Compound; Space group; Case; Method; Remark; Result; experimental value
Hf2 K1 La1 O6(1 0 0) surface; I-42m; d_slab = 11.4 Å; HSE06@PBE; -; electron affinity 1.55 eV; -
Hf3Zr3CN5; P31m; -; PET-MAD-S 1.6 (machine-learned potential); -; "shear sound speed (polycrystalline) 3.976 km s⁻¹; Debye temperature (elastic) 573.3 K"; -
MoWS4; Cm; -; GLLB-SC; doubtful; effective mass of electrons 0.71 m_0; -
Bi1 Sb3 Se2 Te4; -; neutral Va_Se center (next to 1 Bi and 5 Sb) in a sheet, 20 atoms per supercell; DFT-PBE; -; "thickness d from the bottommost to the topmost atom 7.105 Å; average outward relaxation of the first-neighbor shell around the defect -0.098 Å; largest displacement of a host atom 0.297 Å"; -
Hf1 N3 Zr2(1 1 0) surface; I4/mmm; d_slab = 6.9 Å; DFT-r2SCAN; -; work function Φ 2.03 eV; -
O3 Tl2; R-3c; neutral Tl_i center, 30 atoms per supercell; DFT-PBE; -; largest displacement of a host atom 2.404 Å; -
Ge1 Sc2 Se1 Te3(1 0 0) surface; Imm2; d_slab = 8.6 Å; DFT-HSE06; -; calculated VBM–CBM gap 0.99 eV; -
C2 Ta1 Zr1; P4/mmm; -; PW91; doubtful; electronic density of states near the Fermi level (within about 0.4 eV) 0.290 states/eV per atom; -
MoO3-II; P21/m; two-dimensional crystal, 1-layer; DFT-PBEsol; -; calculated VBM–CBM gap 1.60 eV; bulk MoO3 (orthorhombic alpha-MoO3, Pnma): band gap = 3.2 eV
wurtzite MgO; P63mc; N_O center, 4.17% N doping; DFT-HSE06; doubtful; calculated maximum gap around the Fermi energy 2.672 eV; undoped MgO (rock-salt, Fm-3m): band gap = 8.0 eV (approximate value)
CoNiSi4; R-3m; -; DFT-PBE; -; electronic density of states near the Fermi level (within about 0.4 eV) 0.220 states/eV per atom; -
Cd1 P2 Sn1; R3m; Sb_Cd center, 1-in-7 replacement; PET-MAD-S 1.6 (machine-learned potential); -; ΔE_sub 1.35 eV; -
Co1 Pt1; -; (001) surface slab, film thickness ca. 9 Å, Miller–Bravais indices {10-10} in the hexagonal parent, Fe substitution at the outermost Pt positions; DFT-PBEsol; -; work function Φ 4.87 eV; -
S8 Sn3 Zr1; P2/m; two-dimensional crystal, 1-layer; PBE+D3(BJ); -; "mean nearest-neighbour distance 2.569 Å; thickness d from the bottommost to the topmost atom 3.030 Å; a-axis length 3.652 Å; lattice constant b 12.71 Å"; -
In2 Te4 Zn1; I-4; -; HSE06@PBE; -; calculated VBM–CBM gap 1.55 eV; band gap = 1.4 eV (roughly, a direct gap, at an unstated temperature, by optical absorption)
Hf1 Mo1 N2; P3m1; -; DFT-r2SCAN; -; electronic density of states near the Fermi level (within about 0.4 eV) 0.499 states/eV per atom; -
As1 Nb2 P1(0 1 0) surface; Imm2; d_slab = 6.8 Å; DFT (LDA); doubtful: it includes the strain energy of another functional's geometry; specific surface energy 2.81 J m⁻²; -
L10-ordered MnGa(1 0 1) surface; -; d_slab = 10.9 Å; DFT-PBEsol; -; net magnetic moment μ 1.38 μ_B/atom; -
Hf3ZrO8; Immm; -; SevenNet-0 (machine-learned potential); -; incompressibility 192 GPa; -
Ca1 Mn1 Si1; P4/nmm; -; DFT-PBEsol; -; "a-axis length 3.903 Å; c lattice constant 7.538 Å"; a = 4.178, c = 7.158 Å (diffraction)
Al2 Ga1 N4 Sc1; P4mm; -; DFT (LDA); -; calculated lowest direct band-gap energy E_dir 0.672 eV; -
Ru2Al3; I4/mmm; -; r²SCAN+D3(BJ); -; electronic density of states near the Fermi level (within about 0.4 eV) 0.275 states/eV per atom; -
Al1 Co1 Ru1(0 0 1) surface; Cmcm; d_slab = 8.5 Å; PET-OMat-S (machine-learned potential); -; specific surface energy 1.75 J m⁻²; -
Pb8SeS7; -; sheet; DFT-r2SCAN; -; IP 4.62 eV; -